Simulation summary

We ran DFT-HSE06 on SrCa7Ge16O40 (C2) and found that its computed energy gap including spin-orbit interaction is 4.57 eV, its density ρ is 4.89 g/cm3 and its decomposition energy ΔEd (compound minus competing phases) is 7 meV per atom.

We ran DFT-r2SCAN on 1T-ZrTe2 (P-3m1) and found that its shear modulus of elasticity is 15 GPa and its elastic modulus is 36 GPa.

We ran DFT-HSE06 on BaSn(AsO4)2 (C2/m) and found that its computed band-gap energy is 4.9 eV.

We ran DFT-r2SCAN on Sr₂NiGa intermetallic (Amm2, #38) and found that its volume per atom is 29 Å3/atom.

When ordered Hf₀.₅Ti₀.₅N (C2/m, #12) is calculated with DFT-r2SCAN, the formation enthalpy is -1.9 eV per atom.

We ran RPBE on the (100) surface of Mn₃Co₄Si (manganese cobalt silicide) (I4/mmm, #139) (slab: large) and found that its N adsorption energy (RPBE) is -1.26 eV, its O adsorption energy (RPBE) is -0.94 eV and its difference in energy of adsorption (N minus O) at the GGA-RPBE level is -0.318 eV.

When Hf15RhSi16 (Cm) is calculated with DFT-r2SCAN, the B0 is 150 GPa.

We ran r²SCAN+rVV10 on PdGe7Te16 (I-4) and found that its density ρ is 5.81 g/cm3, its decomposition energy ΔEd (compound minus competing phases) is 85 meV per atom, its E_coh per atom is 3.04 eV per atom and its DOS at the Fermi level is 0.18 per eV per atom.

We ran an optimally tuned hybrid (PBE-based, with a spin-orbit correction) on ordered Ga₁.₅Al₀.₅O₃ (P-1, #2) and found that its offset of the lowest direct gap above the band gap, calculated with the optimally tuned hybrid is 0.02 eV.

We ran DFT-r2SCAN on chalcopyrite CuAlSe2 (I-42d) and found that its volume per atom is 22 Å3/atom. In experiments on it, the volume is 21.54 Å³/atom (diffraction).

When Pd₆Si (palladium silicide) (Cmcm, #63) is calculated with DFT-r2SCAN (remark: −0.97 eV on another face), the difference in adsorption energies (H minus O) at the r²SCAN level is -1.74 eV.

When YSn₃ intermetallic (Cmcm, #63) is calculated with DFT-r2SCAN, the shear modulus of elasticity is 38 GPa and the elastic modulus is 94 GPa.

We ran r²SCANh on Be8Cd8Si16BiAs31 (P1) and found that its magnetic moment is 0.0 μB per atom.

When SrLa4Pt4 (I4/m) is calculated with DFT-r2SCAN, the formation enthalpy is -1.1 eV per atom.

When Ga₃O₇As (R3m, #160) is calculated with r²SCAN+rVV10, the shear modulus of elasticity is 66 GPa and the elastic modulus is 175 GPa.

We ran DFT-r2SCAN on 1:2 ordered perovskite barium magnesium niobate and found that its magnetic moment is 0.0 μB per atom.

We ran r²SCAN+rVV10 on NaEu₂Zn intermetallic (P4/mmm, #123) and found that its volume per atom is 33 Å3/atom.

We ran DFT-r2SCAN on ordered Mg₀.₂₅Zn₀.₇₅S (I-42m, #121) and found that its shear modulus of elasticity is 31 GPa and its elastic modulus is 80 GPa.

We ran DFT-r2SCAN on alpha-silver metavanadate (C2/c, #15) and found that its density ρ is 4.76 g/cm3, its decomposition energy ΔEd (compound minus competing phases) is 5 meV per atom and its E_coh per atom is 5.06 eV per atom. In experiments on AgVO3 (orthorhombic), the density is 5200 kg/m³, or 5.2 g/cm³.

When Sr3Ga2O6 (I4/mmm) is calculated with DFT-r2SCAN, the elongation of the Wulff shape is 1, the flatness of the equilibrium crystal shape is 1.159, the dominant facet family's share of the equilibrium crystal shape (ECS) area is 36 %, the mean surface energy of the equilibrium morphology is 0.91 J m-2, the E_f of a 5 nm nanoparticle is -2.548 eV per atom and the Wadell sphericity of the Wulff polyhedron is 0.91.

We ran vdW-DF3-opt2 on DyHO (R-3m, #166) and found that its formation enthalpy is -2.4 eV per atom.

We ran DFT-HSE06 on Hf₂₄PbGe₇O₆₄ (P-42m, #111) and found that its computed energy gap including spin-orbit interaction is 4.76 eV.

When double perovskite YNMO is calculated with DFT-r2SCAN, the computed smallest direct gap is 2.15 eV.

We ran r²SCANh on Cu₁₆Si₈TeSe₁₆S₇ (Pm, #6) and found that its formation enthalpy is -0.4 eV per atom.